SevenNet-l3i5 (machine-learned potential) gives monoclinic Sc$_{4}$La$_{2}$As$_{2}$S (space group #8) a B$_{0}$ of 62 GPa.
HSE predicts that Au3Al3SeS5 (space group Cm) has a B$_{0}$ of 82 GPa.
GGA-PBEsol predicts that tetragonal CoFe$_{4}$Zr$_{5}$ (space group #123) has a B$_{0}$ of 167 GPa.
MACE-MPA-0 (machine-learned potential) gives monoclinic AuNiY (space group #14) a B$_{0}$ of 97 GPa.
EAM (force field) gives tetragonal Cu$_{4}$PdPt$_{4}$ (space group #139) a B$_{0}$ of 200 GPa.
GGA-PBEsol predicts that rhombohedral Pt$_{2}$PdCoSe$_{6}$ (space group #148) has a B$_{0}$ of 68 GPa.
PET-OMAD-S+D3(BJ) (machine-learned potential) predicts that BiSb7S12 (space group Pm) has a B$_{0}$ of 47 GPa.
GGA-PBEsol predicts that tetragonal GaV$_{4}$Ge (space group #123) has a B$_{0}$ of 184 GPa.
GGA-PBEsol gives Ca4Al2N (space group I41/amd) a B$_{0}$ of 49 GPa.
GGA-PBEsol gives tetragonal SnNi$_{2}$LaP (space group #129) a B$_{0}$ of 118 GPa.
GGA-PBEsol predicts that monoclinic Tl$_{3}$Rb$_{6}$As$_{2}$P (space group #5) has a B$_{0}$ of 16 GPa.
r²SCAN predicts that tetragonal SnMgCs$_{2}$S$_{4}$ (space group #121) has a B$_{0}$ of 24 GPa.
SevenNet-0 (machine-learned potential) predicts that cubic W$_{7}$Ta (space group #200) has a B$_{0}$ of 306 GPa.
PET-MAD-S 1.6+D3(BJ) (machine-learned potential) predicts that monoclinic RhSbS$_{3}$ (space group #11) has a B$_{0}$ of 47 GPa.
GGA-PBEsol gives RuPdAs (space group F-43m) a B$_{0}$ of 202 GPa.
PET-OMat-S (machine-learned potential) predicts that PuGa2 (space group Fd-3m) has a B$_{0}$ of 63 GPa.
EAM (force field) predicts that MoPt3Ni3 (space group P63/m) has a B$_{0}$ of 184 GPa.
As measured, CuInS2 (I-42d) has a bulk modulus of 75 GPa. GGA-PBEsol gives chalcopyrite copper indium sulfide (space group #122) a B$_{0}$ of 76 GPa.
When S (orthorhombic, Fddd) is measured, the bulk modulus is 7.61 GPa. rVV10 predicts that trigonal sulfur (space group #154) (remark: doubtful: it relaxed to a cell whose proportions differ from the given one's by over 8%) has a B$_{0}$ of 20 GPa.
SevenNet-0 (machine-learned potential) gives monoclinic silver carbonate a B$_{0}$ of 41 GPa.
GGA-PBEsol gives ilmenite-type MgSnO3 (space group R-3) a B$_{0}$ of 152 GPa.
SevenNet-0 (machine-learned potential) gives orthorhombic V$_{2}$TiC (space group #63) a B$_{0}$ of 202 GPa.
PET-OMat-S (machine-learned potential) gives monoclinic SnGe$_{5}$Se$_{3}$Te$_{2}$S (space group #8) a B$_{0}$ of 30 GPa.
GGA-PBEsol gives orthorhombic Pd$_{2}$NiPtLa$_{4}$ (space group #25) a B$_{0}$ of 77 GPa.
GGA-PBEsol gives tetragonal Hg$_{2}$AgBSe$_{4}$ (space group #82) a B$_{0}$ of 64 GPa.
GGA-PBEsol predicts that orthorhombic BiCu$_{3}$Se$_{4}$ (space group #31) has a B$_{0}$ of 67 GPa.
GGA-PBEsol gives ZrTiZnGa (space group I-4m2) a B$_{0}$ of 121 GPa.
PET-MAD-S 1.6 (machine-learned potential) predicts that monoclinic Rb$_{2}$TeBrCl$_{3}$I$_{2}$ (space group #8) has a B$_{0}$ of 10 GPa.
GGA-PBEsol gives Nb6ZrV2Cr3 (space group Cmmm) a B$_{0}$ of 182 GPa.
PET-MAD-S 1.6+D3(BJ) (machine-learned potential) predicts that orthorhombic ZnMg$_{2}$S$_{2}$Te (space group #36) has a B$_{0}$ of 56 GPa.
PET-OMat-S (machine-learned potential) predicts that monoclinic CdAg$_{2}$SiSSe$_{3}$ (space group #8) has a B$_{0}$ of 49 GPa.
rVV10 predicts that monoclinic PbGeI$_{4}$ (space group #12) has a B$_{0}$ of 18 GPa.